MgCoF4 [Cmmm] by DFT-PBEsol => lattice constant a 6.547 Å, lattice constant b 6.576 Å, lattice constant c 3.116 Å, density 3.942 g/cm³, mean distance to the nearest neighbour 1.992 Å
AuAl [Cmmm] by DFT-r2SCAN => lattice constant a 4.464 Å, lattice constant b 5.407 Å, lattice constant c 2.811 Å, density 10.96 g/cm³, mean distance to the nearest neighbour 2.638 Å, shortest distance from Au to another atom 2.638 Å; vs experimental value: AuAl (monoclinic B31, P21/m): density 10.7 g/cm³
monoclinic NaOH by DFT-PBEsol => lattice constant a 3.416 Å, lattice constant b 3.380 Å, lattice constant c 5.691 Å, density 2.113 g/cm³, mean distance to the nearest neighbour 1.427 Å, β of the conventional cell 106.9 °; vs experimental value: NaOH (Cmcm): density 2.03 g/cm³
ordered CdTe0.25Se0.5S0.25 [No. 111] by DFT-PBEsol => lattice constant a 6.124 Å, lattice constant c 6.129 Å, density 5.542 g/cm³, mean distance to the nearest neighbour 2.606 Å
HfZr2TiO8 [P-42m], +0.75% uniaxial strain along [001] by DFT-PBEsol => lattice constant a 5.036 Å, lattice constant c 5.072 Å, density 6.930 g/cm³, mean distance to the nearest neighbour 1.995 Å, shortest distance from Zr to its first shell of neighbours 2.093 Å, longest distance from Zr to its first shell of neighbours 2.325 Å
ordered WS1.75Se0.25 [No. 6] by PBE+D3(BJ) => lattice constant a 5.485 Å, lattice constant b 3.168 Å, lattice constant c 12.23 Å, density 8.118 g/cm³, mean distance to the nearest neighbour 2.417 Å, β of the conventional cell 90.02 °
IrRh3 [No. 187] by DFT (LDA) => lattice constant a 2.668 Å, lattice constant c 17.43 Å, density 15.48 g/cm³, mean distance to the nearest neighbour 2.662 Å
ordered Hf0.25Zr0.75O2 [No. 111], -3% equibiaxial strain in (110) by DFT-PBEsol => lattice constant a 5.079 Å, lattice constant c 5.010 Å, density 7.470 g/cm³, mean distance to the nearest neighbour 2.057 Å, shortest distance from Hf to its first shell of neighbours 2.020 Å, longest distance from Hf to its first shell of neighbours 2.020 Å
CdAs2O6 [No. 162], -1.5% equibiaxial strain in (0001) by DFT-PBEsol => lattice constant a 4.807 Å, lattice constant c 4.957 Å, density 5.998 g/cm³, mean distance to the nearest neighbour 1.890 Å, shortest distance from O to its first shell of neighbours 1.838 Å, longest distance from O to its first shell of neighbours 1.838 Å; vs experimental value: unstrained CdAs2O6 (P-31m): a = 4.827, c = 4.866 Å (293 K, diffraction)
K2MgCrF7 [Imma] by PBE+U => lattice constant a 7.563 Å, lattice constant b 10.65 Å, lattice constant c 8.063 Å
NaMnO2 [No. 2], -2% equibiaxial strain in (001) by DFT-PBEsol => lattice constant a 2.775 Å, lattice constant b 3.114 Å, lattice constant c 5.565 Å, density 4.397 g/cm³, mean distance to the nearest neighbour 2.002 Å, shortest distance from Na to its first shell of neighbours 2.323 Å; vs experimental value: unstrained NaMnO2 (β, Pmmn): density 4.2 g/cm³
ordered Pt3Ge0.5Si0.5 [No. 123], under 1.5 GPa by DFT-PBEsol => lattice constant a 3.885 Å, lattice constant c 7.769 Å, density 18.01 g/cm³, mean distance to the nearest neighbour 2.721 Å, mean distance from the Si site to its 12 nearest neighbours 2.724 Å
MoAlB MAB phase [No. 63] by DFT-r2SCAN => lattice constant a 3.206 Å, lattice constant b 13.97 Å, lattice constant c 3.100 Å, density 6.401 g/cm³, mean distance to the nearest neighbour 2.157 Å, shortest distance from Al to its first shell of neighbours 2.305 Å; vs experimental value: a = 3.212, b = 13.985, c = 3.102 Å (diffraction, on the paper's own axes), density 6.373 g/cm³
HfTi2NbN4 [No. 10] by DFT-PBE => lattice constant a 5.350 Å, lattice constant b 3.087 Å, lattice constant c 5.360 Å, density 8.413 g/cm³, mean distance to the nearest neighbour 2.166 Å, β of the conventional cell 109.4 °
Zn3In2Si3N8 [No. 6], uniaxially strained by -1% along [100] by DFT-PBEsol => lattice constant a 5.596 Å, lattice constant b 3.138 Å, lattice constant c 10.49 Å, density 5.615 g/cm³, mean distance to the nearest neighbour 1.841 Å, shortest distance from N to its first shell of neighbours 1.695 Å
Mg9GdPb4 [I4/mcm] by PBE+U => lattice constant a 9.876 Å, lattice constant c 15.09 Å
MgCdHF3 [No. 63], +0.5% equibiaxial strain in (001) by DFT-PBEsol => lattice constant a 6.961 Å, lattice constant b 6.514 Å, lattice constant c 6.624 Å, density 4.306 g/cm³, mean distance to the nearest neighbour 1.907 Å, shortest distance from H to its first shell of neighbours 1.784 Å
Ni3Sn2Sb2 [No. 8], +1.5% equibiaxial strain in (001) by DFT-PBEsol => lattice constant a 12.30 Å, lattice constant b 4.091 Å, lattice constant c 5.183 Å, density 8.630 g/cm³, mean distance to the nearest neighbour 2.583 Å, shortest distance from Ni to its first shell of neighbours 2.526 Å
α-LiFeO2-type LiInO2, -2.4% equibiaxial strain in (001) by DFT-PBEsol => lattice constant a 4.235 Å, lattice constant c 9.718 Å, density 5.859 g/cm³, mean distance to the nearest neighbour 2.129 Å, shortest distance from O to its first shell of neighbours 2.129 Å, longest distance from O to its first shell of neighbours 2.213 Å; vs experimental value: unstrained LiInO2 (I41/amd): a = 4.312, c = 9.342 Å (single crystal, diffraction)
B1 PbTe by DFT-PBE => lattice constant a 6.554 Å, density 7.898 g/cm³, mean distance to the nearest neighbour 3.277 Å, shortest distance from Pb to another atom 3.277 Å; vs experimental value: a = 6.46 Å (single crystal, 300 K), density 8.15 g/cm³ (altaite, 298 K)
LaNiGa2 [No. 65], uniaxially strained by +1.2% along [010] by DFT-PBE => lattice constant a 4.259 Å, lattice constant b 17.94 Å, lattice constant c 4.231 Å, density 6.924 g/cm³, mean distance to the nearest neighbour 2.658 Å, shortest distance from Ga to its first shell of neighbours 2.452 Å
PtTl4 [No. 229] by DFT-r2SCAN => lattice constant a 6.636 Å, density 11.51 g/cm³, mean distance to the nearest neighbour 2.873 Å, shortest distance from Tl to its first shell of neighbours 2.873 Å, longest distance from Tl to its first shell of neighbours 2.873 Å
NbNiAl2 [No. 119] by DFT-PBEsol => lattice constant a 3.773 Å, lattice constant c 8.097 Å, density 5.923 g/cm³, mean distance to the nearest neighbour 2.668 Å, shortest distance from Ni to its first shell of neighbours 2.668 Å, longest distance from Ni to its first shell of neighbours 2.767 Å
InGaAlAs3 [No. 44] by DFT-PBEsol => lattice constant a 4.101 Å, lattice constant b 4.108 Å, lattice constant c 17.46 Å, density 4.927 g/cm³, mean distance to the nearest neighbour 2.491 Å